DFT results

crystal; symmetry; case; experiment; functional; remark; result
Ti4Co7Ge6; Im-3m; substitutional Au impurity at the Co site (Au_Co) (4-fold site), 14.3% Au; -; PBE; -; "density of states within about 0.4 eV of the Fermi level 0.772 states/eV per atom; spin polarisation near the Fermi level 20.70 %; net spin moment of the cell 2.632 μB; largest spin moment on one atom 0.629 μB"
SnSSe; -; two-dimensional structure; -; LDA; doubtful; ionization potential 6.50 eV
PdNiSi4(11-20) surface; R-3m; 5.9 Å film; -; PBE; doubtful: it includes the strain energy of another functional's geometry; surface energy 1.06 J/m2
ordered InSe0.5S0.5(100) surface; Pmn21; 4.1 Å film; -; LDA; -; ionization potential 5.72 eV
Ta3SiGe4; P-43m; -; -; PBE; -; "density 7.256 g/cm³; mean distance to the nearest neighbour 2.477 Å; lattice constant a 5.820 Å; mean distance from Ta to its 4 nearest neighbours 2.551 Å"
PbAlGeH; P3m1; -; -; PBEsol; doubtful: two programs disagree under PBEsol; volume 18.4 Å³/atom
ScZnAlO4; R3m; (11-20) surface, 8.0 Å film; -; PBE; doubtful: it includes the strain energy of another functional's geometry; surface energy 1.26 J/m2
perovskite KBiO3; -; -; -; SevenNet-l3i5 (machine-learned potential); -; volume 15.7 Å³/atom
WSSe; -; substitutional Bi impurity at the Se site (Bi_Se) in a sheet, 25% Bi; -; PBEsol; doubtful; work function 4.47 eV
SiO2; Pna21; -; SiO2 (P3221): volume 12.55 Å³/atom (diffraction); Vashishta (force field); -; volume 14.1 Å³/atom
CoNiB2(100) surface; Pmn21; 4.5 Å film; -; r²SCAN+rVV10; -; density of states at the Fermi level 0.635 states/eV per atom
In4Ga2TeSe5; Cm; -; -; r²SCAN+D3(BJ); -; mean spacing of the layers 8.420 Å
HfCoNiSi2(010) surface; C2/m; 7.4 Å film; -; r2SCAN; -; work function 4.69 eV
rock-salt PbSe(110) surface; -; 6.6 Å film; -; r2SCAN; -; work function 4.41 eV
BaSrTiMnO6; Pmmm; -; -; PBE; doubtful: it includes the strain energy of another functional's geometry; energy of mixing from Sr2TiMnO6 and Ba2TiMnO6 in the P4/mmm structure 5.685 meV/atom
BaNi2As2; C2/m; -; -; MACE-MPA-0 (machine-learned potential); -; volume 20.4 Å³/atom